half-Heusler LiAlSi by r²SCAN → average volume per atom 17.2 A^3/atom; vs experimental value: volume = 17.38 Å³/atom (diffraction)
Cr1 Hf1 Si1 [Pnma] by r²SCAN → average volume per atom 15.8 A^3/atom
As1 Sb1 Te3 [C2/m] by r2SCAN+rVV10 → average volume per atom 31.1 A^3/atom
Cd2 Ge1 P4 Sn1 [I4̄] by r²SCAN → average volume per atom 24.0 A^3/atom
rutile-type vanadium(II) fluoride by r2SCAN+rVV10 → average volume per atom 12.2 A^3/atom; vs experimental value: volume = 12.44 Å³/atom (diffraction)
Au1 Ga1 Sn1 [P4/nmm] by r2SCAN+rVV10 → average volume per atom 21.7 A^3/atom
Ba1 H2 Ni3 O10 V2 [R3̄m] by r2SCAN+U → average volume per atom 11.6 A^3/atom; vs experimental value: Ba1 H2 Ni3 O10 V2 (C2/m): volume = 11.60 Å³/atom (293 K, diffraction)
Ti3V3Si2B [P-62m] by r²SCAN → average volume per atom 13.5 A^3/atom
I2 O5 Sb4 [P2₁/c] by r2SCAN+D4 → average volume per atom 22.6 A^3/atom
Ag2 Be1 Se4 Si1 [I4̄] by r²SCAN → average volume per atom 22.3 A^3/atom
B2 O5 Pb2 [P1] by r2SCAN+rVV10 → average volume per atom 13.2 A^3/atom
Sc3TlN [Pm-3m] by r²SCAN → average volume per atom 17.6 A^3/atom
Au1 Hf2 Pd2 [Cmcm] by r²SCAN → average volume per atom 17.9 A^3/atom
Rh2 Th5 [C2/c] by r²SCAN → average volume per atom 28.1 A^3/atom
S1 Te4 Zn5 [I4̄] by r2SCAN+rVV10 → average volume per atom 26.1 A^3/atom
Co7 Ni2 [P3̄1m] by r²SCAN → average volume per atom 10.7 A^3/atom
As₂Se₅ (arsenic pentaselenide) [Fdd2] by r2SCAN+rVV10 → average volume per atom 30.6 A^3/atom
Sr4PtO6 [R-3c] by r²SCAN → average volume per atom 14.8 A^3/atom; vs experimental value: volume = 14.81 Å³/atom (diffraction)
Mg2 O4 Pt1 [P4₃22] by r2SCAN+rVV10 → average volume per atom 10.9 A^3/atom
Hf1 P2 Sr1 [R3̄m] by HSE → average volume per atom 22.7 A^3/atom
ErCoAl3 [Pnma] by r²SCAN → average volume per atom 17.0 A^3/atom
Na7Ti13O26 [P-1] by r²SCAN → average volume per atom 12.0 A^3/atom
In2 Na1 Sn3 [P3̄m1] by r2SCAN+rVV10 → average volume per atom 25.8 A^3/atom
K3PS4 [Pnma] by r²SCAN → average volume per atom 27.2 A^3/atom; vs experimental value: volume = 26.93 Å³/atom (diffraction)